{"compound": "orthorhombic GeS", "space_group": "Pnma", "method": "rev-vdW-DF2", "volume [Å³ per atom]": 20.8, "experiment": "volume 20.48 Å³/atom (diffraction)"}